First-principles data

[DFT-LDA] Ge₈Si₇C (space group Cm), P = 6 GPa: lattice constant a = 12.35 Å, b-axis lattice constant = 3.730 Å, unit-cell edge length c = 12.95 Å, mass density = 4.472 g cm⁻³, average distance from each atom to its closest neighbor = 2.223 Å, distance from germanium to the closest atom in its first coordination shell = 2.002 Å
[GGA-PBEsol] Al₂TaNbO₈ (space group Pnc2), -0.75% biaxial strain parallel to (100): theoretical E_g (direct) = 3.030 eV
[rev-vdW-DF2] HfPtS₄ (space group P2/m), +2.4% equibiaxial strain in (100), other strain components zero: elastic strain energy = 10.53 meV/atom, half-trace of the in-plane stress tensor (compression negative) = 3.504 GPa
[GGA-PBE] Si₂GeO₆ (space group C222), +2% biaxial strain parallel to (001): elastic strain energy = 4.054 meV/atom, half-trace of the in-plane stress tensor (compression negative) = 2.332 GPa
[GFN1-xTB (tight binding)] Si2GeSn (space group Pmm2): volume per atom = 24.7 Å^3/atom
[EAM (force field)] NiAgCu2 (space group P4/mmm): volume per atom = 13.3 Å^3/atom
[r2SCAN+SOC] Pb₃Si₅ (space group Amm2): theoretical band gap = 0.00 eV
[GGA-PBEsol] Sn₃SiGe₅C₉ (space group P31m), -2% biaxial strain parallel to (0001): volume per atom = 12.6 Å^3/atom
[r2SCAN+rVV10] Pb₄S₂TeSe (space group Pm) (remark: doubtful): CBM effective mass = 0.82 m₀
[HSE06@PBE] Hf2Zr3S10, sheet, +2.4% biaxial strain in its plane: valence band maximum below the vacuum level = 7.15 eV
[GGA-PBEsol] D022 TaAl₃: volume per atom = 15.6 Å^3/atom [measured: volume = 15.75 Å³/atom (293 K, diffraction)]
[PBE+U] Eu₂CdB₆O₁₂ (space group R3̄): volume per atom = 12.0 Å^3/atom
[GGA-PBE] InAl2Sb3 (space group P3m1): B_0 = 45 GPa
[GGA-PBEsol] PdAuSn₈ (space group C222): average DOS within approximately ±0.2 eV of the Fermi level = 0.381 states/eV per atom
[DFT-LDA] B₆AsSb₅ (space group P3m1): B_0 = 115 GPa
[DFT-LDA] NbSn3S8 (space group Pm) (remark: doubtful): average DOS within approximately ±0.4 eV of the Fermi level = 0.182 states/eV per atom